DFT results

With MS2, we obtain for C15 TaV2 in Fd-3m, no. 227 a bulk modulus of 213 GPa. Experimentally, TaV2 (Fd-3m) has a bulk modulus of 194 GPa (C15, 298 K). With r²SCAN, we obtain for face-centered cubic lead a bulk modulus of 44 GPa. Experimentally, Pb (Fm-3m) has a bulk modulus of 43 GPa (300 K). Calculations on zinc-blende mercury selenide in F-43m, no. 216 with LAK yield a bulk modulus of 43 GPa. When it is measured, the bulk modulus is 48.3 GPa. With vdW-DF-cx, we obtain for BaTiSi3O9 in P-6c2 a bulk modulus of 115 GPa. Experimentally, BaTiSi3O9 (P-6c2) has a bulk modulus of 117.9 GPa (benitoite, low-pressure hexagonal, single crystal, single-crystal X-ray diffraction compression). With r²SCAN, we obtain for barite-type barium chromate a bulk modulus of 54 GPa. Experimentally, it has a bulk modulus of 53 GPa. Calculations on CeOs4P12 in Im-3, no. 204 with r2SCAN, Reuss's bound at 300 K yield a bulk modulus of 181 GPa. When it is measured, the bulk modulus is 150 GPa (filled skutterudite, LaFe4P12 type, x-ray diffraction). With BLYP, we obtain for cubic perovskite thallium manganese chloride a bulk modulus of 30 GPa. Calculations on PbFeO(BO3) in Pnma, no. 62 with HSEsol yield a bulk modulus of 73 GPa. Calculations on hcp yttrium in P6_3/mmc, no. 194 with revTPSS yield a bulk modulus of 42 GPa. When it is measured, the bulk modulus is 41 GPa (293 K, adiabatic). With vdW-DF2, we obtain for inverse spinel magnesium indium sulfide in Imma, no. 74 a bulk modulus of 56 GPa. Calculations on 1T-vanadium diselenide with vdW-DF3-opt2, Reuss's bound, as under hydrostatic pressure yield a bulk modulus of 38 GPa. Measurements on VSe2 (P-3m1) find a bulk modulus of 46.5 GPa (1T trigonal, 300 K, high-pressure powder x-ray diffraction). Calculations on LaNiO2 in P4/mmm, no. 123 with HSE yield a bulk modulus of 156 GPa.